{"compound": "CdZnGe₂P₄", "space_group": "#82", "system": "Co_{Ge}", "method": "r2SCAN, against HSE06's band edges", "donor CTL below the CB minimum [eV]": 1.52, "acceptor CTL w.r.t. VBM [eV]": 0.72, "ionisation energy of the defect's deepest level with respect to the closer band edge [eV]": 0.72}
{"compound": "Zr-Pt-Ga compound Zr₄PtGa", "space_group": "#124", "method": "r2SCAN", "bulk modulus K [GPa]": 126}
{"compound": "zirconium telluride ZrTe₄", "space_group": "#88", "method": "HSE06", "computed E_gap [eV]": 1.12}
{"compound": "silver zinc indium sulfide Ag₂ZnIn₂S₅", "space_group": "#122", "system": "(001) surface", "method": "r2SCAN", "E_surf [J/m^2]": 0.56}
{"compound": "Pd2InSe3", "space_group": "P-3m1", "system": "(0001) surface", "method": "r2SCAN", "work function [eV]": 4.74}
{"compound": "CrB-type niobium monoboride", "space_group": "#63", "method": "r2SCAN", "modulus of rigidity (G) [GPa]": 210, "elastic modulus [GPa]": 501}
{"compound": "Pb3V2O8", "space_group": "R-3m", "method": "a fit to the RPA's screening (on r2SCAN's bands)", "screening parameter [Å⁻¹]": 1.33}
{"compound": "alpha-gallium phosphate", "method": "r2SCAN+rVV10", "volume [Å^3/atom]": 12.4, "measured": "volume 12.74 Å³/atom (293 K, diffraction)"}